crystal, symmetry, system, theory, remark, result, expt.
MoZrSe₄ (molybdenum zirconium selenide), P6̄m2, under biaxial strain of -1% in the (0001) plane, rev-vdW-DF2, -, strain energy 2.686 meV/atom; mean in-plane stress σ∥ (positive = tensile) -1.838 GPa, -
ZrNbF₆ (zirconium niobium fluoride), Fm3̄m, under biaxial strain of -1% in the (111) plane, SevenNet-l3i5 (machine-learned potential), -, strain energy 0.272 meV/atom; mean in-plane stress σ∥ (positive = tensile) -0.215 GPa, -
HgS, P3221, on the lattice of HgSe, DFT (PBE), without LO-TO splitting, highest Γ-point phonon frequency 344 cm-1, "unstrained HgS (cinnabar, P3121): highest zone-centre phonon 347.6 cm⁻¹ (powder, Raman spectroscopy)"
purple plague (AuAl2), Fm-3m, -0.75% uniaxial strain along [001], DFT (PBE), -, lowest zone-center optical phonon frequency (negative if imaginary) 220.9 cm-1, -
CoBi₂Te₄ (cobalt bismuth telluride), -, atomically thin sheet, DFT (PBEsol), -, work function Φ 4.16 eV, -
yttrium monoaluminate, R32, +2.4% [11̄00] uniaxial strain, DFT (PBEsol), -, volume per atom 11.4 Å^3/atom, unstrained YAlO3 (P63/mmc): volume 12.34 Å³/atom (diffraction)
ReS₅Se₃Ti₃, P3m1, -, r2SCAN+D3(BJ)-ATM, -, "near-Fermi-level density of states (DOS, window half-width ≈ 0.4 eV) 0.339 states/eV per atom", -
Re₂SeTe₃, P3m1, keeping the W₂SeTe₃ lattice, rev-vdW-DF2, -, net magnetic moment μ 0.07 Bohr magnetons per atom, -
Ge₃O₈Si, C2, "under uniaxial strain of +2% in the [010] direction, other dimensions fixed", DFT (PBE), -, hole effective mass (harmonic mean over directions) 2.708 mₑ, -
Cr₂GeSiTe₆, R3, -, rVV10, -, theoretical electronic band gap 0.36 eV, -
InGaN₂ (indium gallium nitride), P3m1, under biaxial strain of -1% in the (0001) plane, SevenNet-l3i5 (machine-learned potential), -, lowest zone-center optical phonon frequency (negative if imaginary) 107.7 cm-1, -
Zr₄Al₃C₆ (zirconium aluminum carbide), P6₃/mmc, +1% [112̄0] uniaxial strain, DFT (r2SCAN), -, volume per atom 12.4 Å^3/atom, -
NiHg2Al4, Cmcm, -, DFT (PBE), -, a 7.460 Å; b 8.224 Å; unit cell dimension c 8.212 Å, -
C₅GeSi₄, Cm, -, PET-MAD-S 1.6 (machine-learned potential), -, lowest zone-center optical phonon frequency (negative if imaginary) 212.4 cm-1, -
C₂SiTa, P6₃mc, -, DFT (PBE), -, bulk modulus 197 GPa, -
Ir₁₅Al₄ intermetallic, P4/mmm, -, WC, doubtful: it includes the strain energy of another functional's geometry, E_form -0.15 eV/atom, -